Calculated properties

rev-vdW-DF2 gives rutile WO2 a cell volume per atom of 11.2 Å3/atom. In the lab, WO2 (P21/c) shows a volume of 11.09 Å³/atom (diffraction).
HLE16 gives tetragonal CTe2 (space group P42/mnm) (remark: doubtful) a harmonic mean of the directional hole effective masses of 1.285 m_e.
HSE06 predicts that tetragonal NiIr3 (space group P4/mmm) has a calculated band-gap energy of 0.00 eV.
TPSSh gives hexagonal InNaAsH (space group P63mc) a calculated band-gap energy of 1.52 eV.
MS0 gives cubic Li6PO5I (space group F-43m) (+1% (001) biaxial strain) a cell volume per atom of 11.3 Å3/atom.
GGA-PBEsol predicts that tetragonal ordered HfSn0.5Ge0.5O4 (space group I-4m2) (+0.75% shear deformation between [110] and [001]) has a calculated direct band gap of 3.187 eV.
HSE06 gives InScSe2 (space group C2/m) a calculated band-gap energy of 0.00 eV.
SevenNet-0 (machine-learned potential) gives tetragonal Cr3Ta2 (space group I4/mmm) a formation enthalpy of -0.05 eV/atom.
PBEsol+D3 gives trigonal ordered Mg0.5Cd0.5Se (space group P3m1) a cell volume per atom of 26.4 Å3/atom.
HSE06 gives monoclinic ordered YAuSi0.25Ge0.75 (space group Cm) a cell volume per atom of 20.6 Å3/atom.
N12 gives KTlCl2 (space group R-3m) a modulus of rigidity (Hill average) of 7.95 GPa, a Young's modulus (Voigt–Reuss–Hill average) of 20.84 GPa, a second-order elastic constant C11 of 28.23 GPa, a second-order elastic constant C12 of 10.98 GPa and a second-order elastic constant C13 of 15.18 GPa.
HSE06 gives monoclinic ordered AgBS0.5Se1.5 (space group C2) (C2 configuration, 50% heteroatomic pairs) a calculated band-gap energy of 2.66 eV.
r2SCAN+D3(BJ)-ATM gives C6H6N2O2 (space group Pna21) (at 2 GPa) (remark: doubtful) a harmonic mean of the directional hole effective masses of 4.704 m_e.
PBE0 predicts that BaScAuSe3 (space group P21/m) has a calculated direct band gap of 1.597 eV.
GGA-PBEsol gives Au5Co (space group Cmmm) (no spin) a b of 12.09 Å, a lattice parameter c of 3.879 Å, a mass per unit volume of 18.16 g/cm3 and a mean NN distance of 2.751 Å.
MS2 gives rhombohedral Mo3Cr3Si2 (space group R-3) (P = 2.5 GPa) a N(E) within ~0.4 eV of E_F of 0.590 states/eV per atom.
RPA@r2SCAN predicts that tetragonal WTi2C2 (space group P4/mbm) (remark: doubtful: it includes the strain energy of another functional's geometry) has a formation enthalpy of -0.38 eV/atom.
r²SCAN predicts that monoclinic SnK2SeTe (space group P21/m) (under uniaxial strain of +1.5% in the [010] direction) has a ΔE vs. the undeformed cell of 0.893 meV/atom and an axial stress under uniaxial loading (tensile positive) of 0.496 GPa.
vdW-DF-cx gives tetragonal AlNi5Se2 (space group I4/mmm) a N(E) within ~0.2 eV of E_F of 0.562 states/eV per atom.
LDA predicts that SrGaBi2 (space group P4/mmm) has a formation enthalpy of -0.46 eV/atom.
v2-sregTM predicts that tetragonal Al5PdY (space group P4/mmm) (under uniaxial strain of +1% in the [100] direction) has a N(E) within ~0.2 eV of E_F of 0.311 states/eV per atom.
AM05 gives hexagonal HgAgCa2As2 (space group P-6m2) a N(E) within ~0.2 eV of E_F of 0.247 states/eV per atom.
SCAN predicts that A15 Cr3Ge (under uniaxial strain of +1% in the [111] direction) has a cell volume per atom of 11.6 Å3/atom.
PET-OMat-S (machine-learned potential) predicts that monoclinic Nb3Co2Ge4 (space group C2/m) has a cell volume per atom of 15.4 Å3/atom.
GGA-PBEsol gives tetragonal Rh2NpGe2 (space group I4/mmm) a N(E) within ~0.2 eV of E_F of 1.827 states/eV per atom, a degree of spin polarisation around E_F of 75.09 % and a largest single-site spin moment (m_max) of 3.631 μ_B.
PET-MAD-S 1.6 (machine-learned potential) predicts that rhombohedral ordered CdSe0.8Te0.2 (space group R3m) has a cell volume per atom of 30.1 Å3/atom.
PET-MAD-S 1.6 (machine-learned potential) gives orthorhombic Sn2Y (space group Cmcm) (+1.2% (001) biaxial strain) a cell volume per atom of 26.7 Å3/atom.
HISS predicts that Mg3SnSeTe3 (space group R3m) has a calculated direct band gap of 1.769 eV.
r²SCAN gives Ca3HfMn2O9 (space group P-3m1) a net spin moment of 0.00 μB/atom.
BEEF-vdW predicts that famatinite-type In0.75Ga0.25As has a bulk modulus of 48 GPa.
HSE06 predicts that tetragonal ordered Ba1.5Ca0.5Ag2SeTeF2 (space group I4mm) (+2.4% (001) biaxial strain) has a calculated direct band gap of 1.911 eV, a ΔE vs. the undeformed cell of 4.461 meV/atom and a ⟨σ_∥⟩ (tension positive) of 1.329 GPa.
PET-OMat-S (machine-learned potential) gives Cd3Zn2STe4 (space group Cm) (remark: without LO-TO splitting) a maximum zone-center phonon frequency (no LO-TO splitting) of 265 cm^-1.